optB88-vdW run on Sn3SSeTe in C2, monoclinic, C2 order with 71% unlike pairs (remark: doubtful: the gap is so narrow that the bands may be crossed or inverted) finished: calculated energy band gap = 0.06 eV
hybrid DFT (HSE06) run on Sr3IrC3P2N in Pm, monoclinic finished: calculated energy band gap = 0.59 eV
DFT (r2SCAN) run on kesterite Cu2ZnGeTe4, +1.5% uniaxial strain along [001], other dimensions held (remark: doubtful: the gap is so narrow that the bands may be crossed or inverted) finished: calculated energy band gap = 0.04 eV
evGW@r²SCAN run on K4Mg2SnSi in Amm2, orthorhombic finished: calculated energy band gap = 0.67 eV
PBEsol0 run on KNa2Cl3 in P-3m1 finished: calculated energy band gap = 7.08 eV
hybrid DFT (HSE06) run on CrCdO6I in P-31c, trigonal, no spin finished: calculated energy band gap = 0.00 eV
HSEsol run on TlVBr6 in F-43m, cubic finished: calculated energy band gap = 1.20 eV
GW (G0W0 from PBE) run on CdZn2S3 in P3m1 finished: calculated energy band gap = 2.42 eV
hybrid DFT (HSE06) run on MoPtSe3Te in Cm, monoclinic, at 1.5 GPa finished: calculated energy band gap = 0.00 eV
DFT-PBEsol run on CdBe2HgS4 in I-42m finished: calculated energy band gap = 1.59 eV
HSE06@PBE run on LaLuO3 in P3m1, +1.5% uniaxial strain along [11-20] finished: calculated energy band gap = 6.00 eV; vs lab value: LaLuO3 (Pnma): optical gap = 5.6 eV (at an unstated temperature, on a single crystal)
DFT (r2SCAN) run on Hf5Se3S in Cm, monoclinic, on the lattice of Ti5Se3S finished: calculated energy band gap = 0.00 eV
BEEF-vdW run on SrCd2F6 in C2/m, monoclinic finished: calculated energy band gap = 3.94 eV
hybrid DFT (HSE06) run on SrFe2Se6 in P-31m, trigonal finished: calculated energy band gap = 0.00 eV
TM run on Li2HfZr3N6 in Cm, monoclinic, at 6 GPa finished: calculated energy band gap = 1.82 eV
TM run on Cu8Ag3 in C2/m, monoclinic finished: calculated energy band gap = 0.00 eV